Simulation summary

monoclinic CuO by r2SCAN+D4 (remark: with HSE06's ε∞) => highest phonon at Γ with LO-TO splitting 652 cm⁻¹
monoclinic Ni3 Sn4 (C2/m, No. 12) by optB86b-vdW => bulk modulus 106 GPa
tetragonal Mo5Si3 by MS2 => formation energy -0.31 eV per atom [measured: formation enthalpy -285 kJ/mol (298 K)]
monoclinic Nb2 O15 Pb2 Se4 (C2/c, No. 15), structure from r2SCAN relaxation by B3LYP => calculated least direct gap 4.28 eV
baryte (BaSO4) by PET-MAD, Reuss's bound at 300 K, on a structure that the potential relaxed and DFT didn't => bulk modulus 51 GPa [measured: bulk modulus 58.8 GPa (barite, single crystal, 298 K, Reuss value from single-crystal elastic constants)]
ZnB12O14(OH)10 (P21/c) by r2SCAN+D4 => lattice constant a 11.447 Å, lattice constant b 8.535 Å, lattice constant c 8.631 Å, cell angle β 102.56 degrees
spinel CdCr2S4 (Fd-3m) by r2SCAN+rVV10 => lattice constant a 10.245 Å [measured: a = 10.19 Å (spinel)]
monoclinic H3 Na1 O6 Se2 (P21/c, No. 14) by HSE06 => volume 12.7 Å³ per atom
monoclinic CuF2 (P21/c) by revTPSS => spin moment of Cu 0.68 μB [measured: ordered moment 0.75 μB (for Cu, at 1.9 K, by neutron diffraction, on a powder)]
orthorhombic Al1 Cl1 O1 (Pmmn, No. 59) by PET-OMATPES (a learned potential that was trained on r2SCAN), at its own relaxed structure and not DFT's => volume 15.2 Å³ per atom [measured: volume 16.71 Å³/atom (diffraction)]
orthorhombic La2 S3 (Pnma, No. 62) by r²SCAN => transverse speed of sound 2.66 km/s
trigonal Te (P3121, No. 152) by HSE06 => volume 36.5 Å³ per atom [measured: volume 33.94 Å³/atom (diffraction)]